At the r2SCAN meta-GGA level, Nb2RuCu in P4/mmm (-1% uniaxial strain along [001]) shows a cell volume per atom of 15.4 Å3/atom. At the MACE-MPA-0+D3(BJ) (machine-learned potential) level, monoclinic MgZn₂O₃ (magnesium zinc oxide) in #8 (+2% (010) biaxial strain) shows a cell volume per atom of 12.3 Å3/atom. At the r2SCAN meta-GGA level, monoclinic WMo₃N₄ (tungsten molybdenum nitride) in #12 (+3% [010] uniaxial strain) shows a cell volume per atom of 10.2 Å3/atom. According to PET-OMAD-S (machine-learned potential), NaHZnSiO4 in P212121 (+0.75% biaxial strain in the (100) plane) has a cell volume per atom of 11.7 Å3/atom. According to rev-vdW-DF2, hexagonal CdSiO₂ in #187 has a cell volume per atom of 12.9 Å3/atom. According to RPBE, B2 RuAl in Pm-3m has a cell volume per atom of 13.8 Å3/atom. As measured, RuAl (Pm-3m) has a volume of 13.39 Å³/atom (diffraction). According to GGA-PBE, tetragonal YTiO₂S in #123 has a cell volume per atom of 14.7 Å3/atom. According to GGA-PBE, trigonal Sc₂TaNbN₄ (scandium tantalum niobium nitride) in #156 (at 10 GPa) has a cell volume per atom of 10.6 Å3/atom. According to PET-OMat-S (machine-learned potential), monoclinic SiGe₅Sb₈ in #6 has a cell volume per atom of 33.9 Å3/atom. According to PET-OMAD-S (machine-learned potential), orthorhombic SiC in #38 (+1% (001) biaxial strain) has a cell volume per atom of 11.0 Å3/atom. When unstrained SiC (R3m) is measured, the volume is 10.33 Å³/atom (diffraction). According to SevenNet-0+D3(BJ) (machine-learned potential), triclinic CdSnSiGeO₇ in #1 (-1% (001) biaxial strain) has a cell volume per atom of 12.6 Å3/atom. According to r2SCAN meta-GGA, orthorhombic Zr₃TiO₈ (zirconium titanium oxide) in #38 (at 8 GPa) has a cell volume per atom of 10.5 Å3/atom. According to MACE-MPA-0+D3(BJ) (machine-learned potential), tetragonal AgO₄I in #121 (+0.5% (001) biaxial strain) has a cell volume per atom of 16.3 Å3/atom. In the lab, unstrained AgO4I (I41/a) shows a volume of 14.51 Å³/atom (diffraction). According to SevenNet-0 (machine-learned potential), rhombohedral MgInAlO₄ (magnesium indium aluminum oxide) in #160 has a cell volume per atom of 11.5 Å3/atom. According to PBE+D3(BJ), monoclinic Hf₄Se₅Te₃ in #8 (Cm-ordered, unlike-pair fraction 46%) has a cell volume per atom of 26.2 Å3/atom. At the SevenNet-0 (machine-learned potential) level, In3AlP3As in Aem2 (-0.5% uniaxial strain along [010]) shows a cell volume per atom of 25.5 Å3/atom. According to SevenNet-0 (machine-learned potential), PdPtSTe in Pmm2 has a cell volume per atom of 23.0 Å3/atom. According to PBE+U, orthorhombic Na₂MgVF₇ (sodium magnesium vanadium fluoride) in #74 has a cell volume per atom of 13.1 Å3/atom. At the DFT-LDA level, SrCu2As2 in P-3m1 shows a cell volume per atom of 19.7 Å3/atom. At the GGA-PBEsol level, BaAg2S2 in P-3m1 shows a cell volume per atom of 22.8 Å3/atom. Experimentally, BaAg2S2 (P-3m1) has a volume of 23.97 Å³/atom (diffraction). At the GGA-PBE level, trigonal In₂AlAsSb₂ in #156 (at 2 GPa) shows a cell volume per atom of 30.9 Å3/atom. According to GGA-PBEsol, tetragonal ZrAl₃ (-2% (001) biaxial strain) has a cell volume per atom of 16.5 Å3/atom. As measured, unstrained ZrAl3 (I4/mmm) has a volume of 17.34 Å³/atom (diffraction). At the rigid-ion Morse (force field) level, rhombohedral ScAlO₃ (scandium aluminum oxide) in #161 (at 5 GPa) shows a cell volume per atom of 9.8 Å3/atom. In the lab, ScAlO3 (Pnma) at ambient pressure shows a volume of 9.30 Å³/atom (293 K, diffraction). At the SevenNet-l3i5 (machine-learned potential) level, rhombohedral SrTi₂ZrO₆ (strontium titanium zirconium oxide) in #155 shows a cell volume per atom of 11.9 Å3/atom. According to MACE-MPA-0 (machine-learned potential), MoGeSi in I4mm (+1.2% biaxial strain in the (110) plane) has a cell volume per atom of 14.8 Å3/atom. According to r²SCAN+rVV10, monoclinic PbGe₃Te₄ in #6 has a cell volume per atom of 29.3 Å3/atom. According to MACE-MPA-0 (machine-learned potential), rhombohedral Sb₆AlP₄As₃ in #160 has a cell volume per atom of 32.2 Å3/atom. At the GGA-PBEsol level, monoclinic PtNi₃GeSi₃ in #6 (at 4 GPa) shows a cell volume per atom of 12.7 Å3/atom. According to GGA-PBE, trigonal intermetallic AuCuSn₂ in #164 (-3.6% [0001] uniaxial strain) has a cell volume per atom of 21.4 Å3/atom. At the GGA-PBEsol level, orthorhombic InBAl₂P₄ in #25 shows a cell volume per atom of 18.9 Å3/atom. According to GGA-PBE, zinc-blende CdS in F-43m has a cell volume per atom of 25.9 Å3/atom. As measured, it has a volume of 24.81 Å³/atom (diffraction). According to PET-MAD-S 1.6 (machine-learned potential), orthorhombic MgRu₆As₂P₂ in #38 (-1% (001) biaxial strain) has a cell volume per atom of 14.1 Å3/atom.